First-principles data

Crystal  Symmetry  Case  Theory  Remark  V/N [Å3/atom]  experiment
rhombohedral LiScO₂  R3̄m, rhombohedral  -  r2SCAN+D3(BJ)  -  12.3  -
hexagonal FeCoPt  P6₃/mmc, hexagonal  pressurized to 1.5 GPa  DFT-PBEsol  -  12.4  -
orthorhombic Al₂TiN₃  Cmmm, orthorhombic  -  DFT-PBEsol  -  8.7  -
CuGeF4  C2/c  at 3 GPa  DFT-r2SCAN  -  12.6  -
tetragonal BaMnAl₆  P4/mmm, tetragonal  -  MACE-MPA-0 (machine-learned potential)  -  20.8  -
rhombohedral CrTi₂HfN₄  R3m, rhombohedral  pressurized to 6 GPa  DFT-r2SCAN  -  9.7  -
rhombohedral In₂Al₅P₇  R3m, rhombohedral  -  GFN1-xTB (tight binding)  -  22.9  -
tetragonal SnZnSe₂  I4̄2d, tetragonal  -  DFT-PBEsol  -  24.5  -
triclinic C₅H₉NSe₃S  P1, triclinic  -  HSE06+D3  -  13.6  -
rhombohedral AsSb₂Te₄  R3̄m, rhombohedral  -  r2SCAN+rVV10  -  30.3  -
trigonal Mg₄Nb₂O₉  P321, trigonal  P321 ordering, 8% unlike pairs  DFT-HSE06  -  10.8  Mg4Nb2O9 (P-3c1): volume 10.79 Å³/atom (diffraction)
C4H8N2O4  C2/m  at 8 GPa  DFT (LDA)  -  7.0  C4H8N2O4 (C2/m) at ambient pressure: volume 9.35 Å³/atom (diffraction)
RbPuCO5  P63/mmc  -  DFT-r2SCAN  -  15.2  -
Pt2AgS4  P2/m  -  MACE-MPA-0 (machine-learned potential)  -  19.8  -
rhombohedral CuAg₂PCl₆  R3, rhombohedral  -  HSE06+D3  -  32.9  -
rhombohedral Mg₃VNi₄  R3̄m, rhombohedral  -  DFT-r2SCAN  -  13.1  -
monoclinic Ag₄Sn  C2/m, monoclinic  under biaxial strain of +3.6% in the (100) plane  DFT-HSE06  -  19.0  -
Mo4Co3Ir  Pmm2  at 2 GPa  DFT-r2SCAN  -  13.2  -
Zr4VB3N2  R-3m  -  PET-OMat-S (machine-learned potential)  -  12.6  -
orthorhombic InAl₃As₄  Pmm2, orthorhombic  -  DFT-HSE06  -  24.1  -
tetragonal TeCl₄  I4₁/amd, tetragonal  -  rev-vdW-DF2  -  29.3  TeCl4 (C2/c): volume 30.23 Å³/atom (diffraction)
tetragonal Al₈As₇Sb  I4̄2m, tetragonal  -  SOGGA  -  23.5  -
C6H6N2O4Se  Cc  -  r2SCAN+D3(BJ)  -  10.5  -
orthorhombic LiZn₂ScO₄  Aem2, orthorhombic  -  rigid-ion Morse (force field)  doubtful: it relaxed to a cell whose proportions differ from the given one's by over 8%  12.1  -
orthorhombic Sn₂ZnS₂Se  Cmc2₁, orthorhombic  -  MACE-MPA-0 (machine-learned potential)  -  29.2  -
Zr4CoNi3Ge4  I-42m  -  DFT-PBEsol  -  15.4  -
cubic KBaSb  F4̄3m, cubic  -  DFT-HSE06  -  46.7  -
trigonal TiGe₃S₄Se₄  P3m1, trigonal  pressurized to 1 GPa  r2SCAN+D3(BJ)  -  20.5  -
hexagonal Hf₃Co₂Ni₃  P6̄2m, hexagonal  -  DFT-PBEsol  -  14.1  -
tetragonal Fe₆Cu₃PdRu₂  P4/mmm, tetragonal  -  DFT-PBEsol  -  11.9  -
Ba3SiS4O  R3m  at 2 GPa  DFT-PBEsol  -  26.2  -
orthorhombic Hf₂ZrVN₄  Pmmm, orthorhombic  pressurized to 9 GPa  DFT-HSE06  -  10.9  -